Q: What does r2SCAN give for a (113̄)-oriented SrCaMgTeO₆ surface (#7)?
A: The surface formation energy is 1.44 J m⁻².

Task: estimate the r2SCAN result for Nd2O3 (R-3c).
Answer: V/N 16.7 Å^3/atom
In experiments on Nd2O3 (P321), the volume is 15.35 Å³/atom (diffraction).

Task: estimate the PBEsol result for the (112) surface of Ba5Pt2Ga2O5 (I4/mmm).
Answer: surface formation energy 0.65 J m⁻²

Q: What does r2SCAN give for BaBi₂S₄ (#15)?
A: The magnetization M is 0.00 μB per atom.

Q: What does r2SCAN give for Nb10ZnAl4 (I4/m)?
A: The average energy of a set of vacancies is 2.40 eV.

Q: What does r2SCAN give for Sc₅Pt₂Cu₃Sn₃Sb₂ (#5)?
A: The magnetization M is 0.00 μB per atom.

Q: What does r2SCAN+U+rVV10 give for LiVF₆ (#146)?
A: The formation energy per atom is -2.88 eV atom⁻¹.

Q: What does r2SCAN give for GaVO₄ (#220)?
A: The ρ_calc is 2.71 g/cm3, the formation energy with respect to competing phases is 37 meV/atom and the atomisation energy per atom is 5.44 eV atom⁻¹.

Task: estimate the r2SCAN result for Bi11Sc12SbO36 (P1).
Answer: ρ_calc 7.11 g/cm3, formation energy with respect to competing phases 36 meV/atom and atomisation energy per atom 5.52 eV atom⁻¹

Q: What does r2SCAN give for Zr₃Bi₂N₂ (#166)?
A: The bulk modulus is 53 GPa.

Q: What does r2SCAN give for Ti₃Ni₂Pt₆Cu (#123)?
A: The ρ_calc is 14.74 g/cm3, the formation energy with respect to competing phases is 54 meV/atom, the atomisation energy per atom is 5.88 eV atom⁻¹ and the total DOS at the Fermi energy is 0.68 per eV per atom.

Task: estimate the r2SCAN result for BiZr7W16O64 (R3).
Answer: formation energy per atom -2.56 eV atom⁻¹

Task: estimate the HSE06 result for YAl(BO₃)₂ (#148).
Answer: theoretical Eg 7.42 eV

Q: What does HSE06 give for Sr₃O₂(OH)₂ (#166)?
A: The theoretical Eg is 5.24 eV.

Task: estimate the r2SCAN+rVV10 result for a (100)-oriented Cs₃SbS₄ surface (#62).
Answer: surface formation energy 0.31 J m⁻²

Task: estimate the HSE06 result for BaLa6O4(PO4)4 (P-1).
Answer: formation energy per atom -3.23 eV atom⁻¹

Q: What does r2SCAN give for a (111)-oriented Li₄BaSrCaSi₂N₆ surface (#5)?
A: The surface formation energy is 0.95 J m⁻².

Q: What does r2SCAN+U give for V2O5 (P21/c) (element: O)?
A: The O vacancy formation energy E_vac at the surface is 1.61 eV.

Q: What does RPBE give for Co₃CdN (#221) (compare: elements)?
A: The GGA-RPBE atomic volume is 11.67 Å^3/atom, the ΔEf (RPBE) is 0.125 eV atom⁻¹ and the maximum local magnetic moment (RPBE) is 1.11 Bohr magnetons.
When it is measured, the volume is 11.34 Å³/atom (diffraction).

Task: estimate the r2SCAN+rVV10 result for SrPd₄Sn₁₂ (#204).
Answer: magnetization M 0.00 μB per atom

Task: estimate the r2SCAN+rVV10 result for ZnBe₄Se₅ (#36).
Answer: theoretical Eg 3.50 eV

Task: estimate the r2SCAN+U result for Ge₂MoO₆ (#14) (remark: the magnetic order is undecided).
Answer: maximum local moment m_max 1.13 Bohr magnetons, net magnetization 0.26 T and min(E_non-FM) − EFM 0.0 meV per magnetic atom

Q: What does r2SCAN give for a (101̄7)-oriented Gd₂NH surface (#166)?
A: The surface formation energy is 0.92 J m⁻².

Q: What does r2SCAN+U give for Fe₅V(PO₄)₆ (#146)?
A: The Gibbs free energy of OH adsorption is 1.34 eV, the η_OER is 1.25 V, the reaction free energy of the OH* → O* step is 2.48 eV and the distance of the descriptor ΔG(*O) − ΔG(*OH) from 1.6 eV is 0.88 eV.